DFT results

DFT (PBEsol) predicts that CsCl-type RbI in Pm-3m (on the lattice of KI) has a static dielectric constant κ of 7. In the lab, unstrained RbI (Fm-3m) shows a static permittivity of 4.94.
DFT (PBEsol) predicts that ScNbSn4 in F222 ((010) in-plane biaxial strain of +2%) has a unit-cell edge length a of 5.645 Å, a cell parameter along the b axis of 9.340 Å, a unit-cell parameter c of 9.967 Å, a density of 7.745 g/cm3, a mean nearest-neighbour (NN) spacing of 2.958 Å and a shortest Sc–neighbor distance in the first coordination shell of 2.954 Å.
DFT (PBEsol) predicts that ordered Ga0.5Al0.5Sb in P3m1 ((11-20) in-plane biaxial strain of +1%) has a strain perpendicular to the (11-20) plane of -0.590 %.
DFT (PBE) predicts that ordered K0.5Rb0.5Au in Fm-3m (biaxially strained by -2.4% in the (001) plane, cell otherwise fixed) (remark: without LO-TO splitting) has a highest Γ-point phonon frequency of 102 cm^-1.
optB88-vdW predicts that BiGaSe2Te in R3m has a calculated band gap of 0.2 eV.
PET-MAD-S 1.6 (machine-learned potential) predicts that LaGaTe2H2 in Pmm2 has a lowest zone-center optical phonon frequency (negative if imaginary) of -56.01 cm^-1.
SevenNet-0 (machine-learned potential) predicts that Pb3ZrTi2O9 in P4mm has a compression modulus of 59 GPa.
DFT (PBEsol) gives In2GaP2As in P3m1 a c44 of 29.31 GPa, a Hill-averaged Poisson ratio of 0.283, a calculated Vickers hardness (empirical relation) of 5.037 GPa, a longitudinal wave velocity of the polycrystalline aggregate of 4.731 km/s, an aggregate shear-wave velocity V_S of 2.602 km/s and a θ_D^el of 297.3 K.
DFT (PBE) predicts that ordered Si0.5Sn0.5 in Pm-3m (remark: doubtful: it includes the strain energy of another functional's geometry) has a formation enthalpy of 0.5 eV/atom.
PET-OMAD-S (machine-learned potential) predicts that InGaAsSb in Pmm2 has a G_VRH of 24.59 GPa and a modulus of elasticity (Hill average) of 63.35 GPa.
PET-OMAD-S (machine-learned potential) predicts that Ge2BiGa3Se8 in C222 (remark: without LO-TO splitting) has a highest Γ-point phonon frequency of 247 cm^-1.
PBE0@PBE predicts that Cs2PNO6 in Pm ((100) in-plane biaxial strain of +1%) has a calculated band gap of 5.8 eV.